Compound; Space group; System; Functional; Remark; Result; measured
CoPdSi2(1 0 0) surface; P2_1, monoclinic; 4.6 Å thick film; PBEsol; -; work function φ 4.8 eV; -
NaGa4; I4/mmm, tetragonal; -; PBEsol; -; E_f -0.1 eV atom⁻¹; -
YCI; -; neutral I vacancy in a sheet, 24-atom cell, from the pure elements; SevenNet-l3i5 (machine-learned potential); -; defect formation enthalpy ΔH_f 2.0 eV; -
Ge2CO2; I-4m2, tetragonal; neutral O vacancy, 25-atom cell, chemical potentials of the pure elements; LDA; doubtful: it includes the strain energy of another functional's geometry; defect formation enthalpy ΔH_f 4.0 eV; -
ordered Sc0.75Al0.25N(11-20) surface; R-3m, rhombohedral; 4.7 Å thick film; PBE; -; γ_surf 2.9 J/m2; -
ordered GaP0.5As0.5(1 0 0) surface; Pmn2_1, orthorhombic; 5.9 Å thick film; PBEsol; -; electron affinity χ 5.0 eV; -
ordered BaZr0.5Ti0.5O3; Fm-3m, cubic; -; PBE; -; unit-cell parameter a 8.250 Å; -
GaAl4As5; Imm2; -; PBEsol; -; "unit-cell parameter a 4.023 Å; unit-cell parameter b 20.10 Å; lattice constant c 5.683 Å; density ρ 3.991 g/cm³; mean distance to the closest neighbouring atom 2.461 Å; minimum distance between any two atoms 2.459 Å"; -
ScNbSi2; Pmc2_1, orthorhombic; neutral Si vacancy (next to 3 Nb, 4 Sc and 2 Si), 32-atom cell, chemical potentials of the pure elements; PET-MAD-S 1.6 (machine-learned potential); -; defect formation enthalpy ΔH_f 2.2 eV; -
α-Ta2C; P-3m1, trigonal; -; PBE; -; DOS near E_F (about ±0.4 eV) 0.278 states/eV per atom; -
TiSi2C3; P6_3mc, hexagonal; N on the C site (next to 4 Si), doped with 16.7% nitrogen; r2SCAN; doubtful: the moment doesn't fit the electron count, so bands are partly filled on this k-mesh; "calculated largest eigenvalue gap in the neighborhood of the Fermi level 0.606 eV; calculated highest occupied to lowest unoccupied eigenvalue gap 0.000 eV"; -
WSSe; R3m, rhombohedral; isolated sheet, thickness of 2 layers; LDA; -; directionally averaged hole effective mass (harmonic mean) 0.981 m_0; -
Pt; -; -; PBE; -; average volume per atom 16 Å^3/atom; volume = 15.08 Å³/atom (diffraction)
TiSiN2O; Cc; -; PBEsol; -; compression modulus 108 GPa; -
GeSiCSn(11-20) surface; P3m1, trigonal; 7.4 Å thick film; PBEsol; -; "mean distance to the closest neighbouring atom 2.050 Å; z_max − z_min of the slab's atomic positions 6.897 Å; minimum distance between any two atoms 1.780 Å"; -
MgCo2(10-10) surface; P6_3/mmc, hexagonal; 8.2 Å thick film; PBEsol; -; "mean distance to the closest neighbouring atom 2.434 Å; z_max − z_min of the slab's atomic positions 6.910 Å; minimum distance between any two atoms 2.276 Å"; -